According to PBE, AuCoSe$_2$ [Amm2, no. 38] has a computed electronic band gap of 0.00 eV.
According to PBE, Sn$_5$Si$_9$ [R3m, no. 160] (+2.4% uniaxial strain along [11-20]) has a V/N of 26.0 Å³/atom.
According to PBEsol, a free-standing 2D crystal of CaSnO$_2$ has an electron affinity χ of 1.82 eV.
According to PBE, Cd$_3$F$_2$Br$_2$Cl$_2$ [Fmmm, no. 69] (-1% uniaxial strain along [001]) has a longest F–X distance (X = first-shell neighbor) of 2.157 angstrom and a mean transverse strain ε$_{trans}$ of 0.266 %.
At the PET-MAD-S 1.6+D3(BJ) (machine-learned potential) level, Ba2YNbO6 [Fm-3m] (+0.5% biaxial strain in the (111) plane) shows an elastic strain energy of 0.562 meV atom⁻¹ and an average in-plane stress (tensile positive) of 1.213 GPa.
According to PBE, ScNi6AsP3 [P-6m2] (-1.2% uniaxial strain along [0001]) has a N(E) within ~0.4 eV of E$_F$ of 0.562 states/eV per atom, an elastic strain energy of 1.119 meV atom⁻¹ and a uniaxial tensile stress (negative in compression) of -2.065 GPa.
According to PW91, Mn$_6$IrAu [P-6m2, no. 187] has a ΔE$_f$ of -0.05 eV per atom.
At the MACE-MPA-0+D3(BJ) (machine-learned potential) level, BiSbTe$_2$ [P3m1, no. 156] shows a V/N of 32.7 Å³/atom.
According to PBEsol, Al$_6$PNAs$_4$ [Pmm2, no. 25] has a N(E) within ~0.4 eV of E$_F$ of 0.032 states/eV per atom.
At the PBE level, Sn2Ta2O7 [Fd-3m] shows a V/N of 14.0 Å³/atom. Measurements on Sn2Ta2O7 (Fd-3m) find a volume of 13.08 Å³/atom (diffraction).
At the r2SCAN level, TaNb5C6 [P-6] (-1% biaxial strain in the (0001) plane) shows a strain along the (0001) plane normal of 0.779 %.
At the LDA level, Ag$_2$SiTeO$_6$ [R3, no. 146] (+1.2% biaxial strain in the (0001) plane) (remark: doubtful: the gap is so narrow that the bands may be inverted) shows an electron band mass of 0.25 mₑ.
At the PBE+U level, RbMgNiF$_6$ [Imma, no. 74] shows a maximum atom-resolved spin moment of 2.330 μ_B.
According to r2SCAN, titanium disilicide [Fm-3m, no. 225] (remark: doubtful) has a maximum atom-resolved spin moment of 0.592 μ_B.
According to rev-vdW-DF2+U, rubidium nickel chloride [P6$_3$/mmc, no. 194] has a computed electronic band gap of 3.09 eV.
According to PBE, Hf$_2$MoN$_3$ [I4/mmm, no. 139] has a V/N of 11.3 Å³/atom.